Calculated properties

When HfS2 [Fd-3m] is calculated with PBEsol, the ν (Hill average) is 0.222, the polycrystalline longitudinal elastic wave velocity vl is 3.789 km/s, the vt (polycrystal) is 2.266 km/s and the θD from the mean sound velocity is 265.6 K.
We ran r²SCAN on a neutral tellurium vacancy (site 3 of 4) in SnGe5Te6 [Pm, no. 6] (24-site supercell, all Δμ = 0 relative to the elemental phases) and found that its formation energy is 1.74 eV.
When indium substituting for aluminum in L12 TiAl3 (1 out of 24) is calculated with LDA (remark: doubtful: it includes the strain energy of another functional's geometry), the substitution energy E_sub is 0.76 eV.
We ran PBEsol on PbSn2ZnS4 [P1] and found that its volume per atom is 24.0 Å³/atom.
We ran PBEsol on the (010) facet of BiSb3Te6 [P21/m, no. 11] (8.5 Å thin film) and found that its E_vac − E_VBM is 4.86 eV.
When palladium substituting for mercury in stannite Cu2HgGeS4 (1 out of 4) is calculated with r²SCAN (remark: doubtful: the moment doesn't fit the electron count, so bands are partly filled on this k-mesh), the cell spin magnetic moment is 1.187 μ_B and the largest local magnetic moment (spin contribution) is 0.428 μ_B.
When V5W3 [Cmmm] is calculated with HISS, the theoretical energy band gap is 0.00 eV.
We ran r²SCAN on SrNi2P2 [I4/mmm] and found that its formation energy from the elements is -0.87 eV/atom.
We ran rVV10 on a 2D sheet of Nb3TeCl7 [P-3m1, no. 164] (1-layer) and found that its theoretical Eg^dir is 0.762 eV.
We ran SevenNet-l3i5 (machine-learned potential) on ThNiSi [I41md, no. 109] and found that its volume per atom is 19.4 Å³/atom.
When neutral interstitial nitrogen in TiPt6In [P4/mmm, no. 123] (32-site supercell, all Δμ = 0 relative to the elemental phases) is calculated with MACE-MPA-0 (machine-learned potential), the formation energy is 2.12 eV.
We ran PBEsol on nitrogen substituting for sulfur in Sc4ZnS2 [P21/m, no. 11] (1 out of 8) and found that its substitution energy E_sub is 0.23 eV.
We ran r²SCAN on the (001) facet of MgV5Ru6 [Immm, no. 71] (6.3 Å thin film) and found that its mean nearest-neighbor separation is 2.544 Å, its film thickness t from the outermost nuclear positions is 4.286 Å and its smallest interatomic separation is 2.507 Å.
We ran PET-MAD-S 1.6 (machine-learned potential) on the (010) facet of K2PdS2 [Cmc21, no. 36] (22.9 Å thin film) and found that its γ_surf is 0.62 J/m2.
We ran r2SCAN+rVV10 on Sc3GaAl2N6 [Cm] and found that its theoretical widest gap in the density of states around EF is 2.675 eV and its theoretical gap between the highest occupied and lowest unoccupied levels is 2.675 eV.
When Al6SO2Se6 [Imm2, no. 44] is calculated with HSE06, the formation energy from the elements is -1.41 eV/atom.
We ran PET-OMat-S (machine-learned potential) on Rh3CuZn2 [Cmmm, no. 65] (remark: without LO-TO splitting) and found that its maximum zone-center phonon frequency (no LO-TO splitting) is 238 cm-1.
We ran HISS on neutral antisite tungsten on the chromium sublattice in W5CrN6 [P3m1, no. 156] (48-atom supercell) and found that its cell spin magnetic moment is 9.222 μ_B and its largest local magnetic moment (spin contribution) is 2.101 μ_B.
When tantalum substituting for germanium in Sc5Ge3 [P63/mcm, no. 193] (1 out of 12) is calculated with r²SCAN, the a-axis lattice constant is 7.953 Å, the cell length c is 5.903 Å, the average bond length at the dopant site (11 nearest neighbors) is 2.947 Å and the ΔV/V (per-atom volumes) is 0.804 %.
We ran HSE06+D3(BJ) on cadmium substituting for indium (site 2 of 7) in In7GaSe6S2 [P3m1, no. 156] (1 out of 21) and found that its theoretical widest gap in the density of states around EF is 0.940 eV, its theoretical gap between the highest occupied and lowest unoccupied levels is 0.000 eV and its largest local magnetic moment (spin contribution) is 0.101 μ_B.
We ran PBEsol on beryllium substituting for magnesium (site 1 of 2) in MgBiO3 [R3, no. 146] (1 out of 8) and found that its substitution energy E_sub is 1.90 eV.
When Ba4Ag2N [P21/m] is calculated with optB88-vdW (remark: doubtful: it includes the strain energy of another functional's geometry), the formation energy from the elements is -0.39 eV/atom.
When Cd5STe3Se [Cm, no. 8] is calculated with r²SCAN, the electronic density of states near the Fermi level (within about 0.4 eV) is 0.285 states/eV per atom.
When F substituting for O (site 2 of 3) in LiTaO3 [P-1] (1 in 18) is calculated with HSE06, the theoretical widest gap in the density of states around EF is 4.216 eV, the theoretical gap between the highest occupied and lowest unoccupied levels is 1.452 eV, the cell spin magnetic moment is 1 μ_B and the largest local magnetic moment (spin contribution) is 0.212 μ_B. In experiments on undoped LiTaO3 (R3c), the band gap is 4.71 eV (UV absorption edge).
When MoWSi6C8 [Amm2] is calculated with r2SCAN+rVV10 (remark: doubtful: the cells may be in different spin or electronic states, so their differences needn't come from the stated change), the electronic density of states near the Fermi level (within about 0.4 eV) is 0.501 states/eV per atom.
When the (010) facet of InGaSb2 [Pmn21, no. 31] (18.0 Å thin film) is calculated with HSEsol, the theoretical energy band gap is 0.78 eV. Measurements on bulk Ga0.5In0.5Sb (alloy, F-43m) find a band gap of 0.34 eV.
We ran PBEsol on BaSrUCoO6 [F-43m, no. 216] (remark: doubtful) and found that its volume per atom is 13.8 Å³/atom.
When TaCo3Al2 [P4/mmm] is calculated with TM, the theoretical energy band gap is 0.00 eV.
We ran PET-MAD-S 1.6+D3(BJ) (machine-learned potential) on Ga substituting for In in In2Bi2Se5 [P-3m1] (1 in 14) and found that its substitution energy E_sub is 0.32 eV.
When RhCo3Pt [R3m] is calculated with r2SCAN+rVV10, the net spin moment is 1.35 Bohr magnetons per atom.
When a neutral N vacancy in Mo2AlN [P63/mmc] (32-atom cell, from the pure elements) is calculated with MACE-MPA-0 (machine-learned potential), the formation energy is 0.07 eV.
When Y2RuIn3 [P63/mmc] is calculated with WC, the electronic density of states near the Fermi level (within about 0.4 eV) is 0.600 states/eV per atom.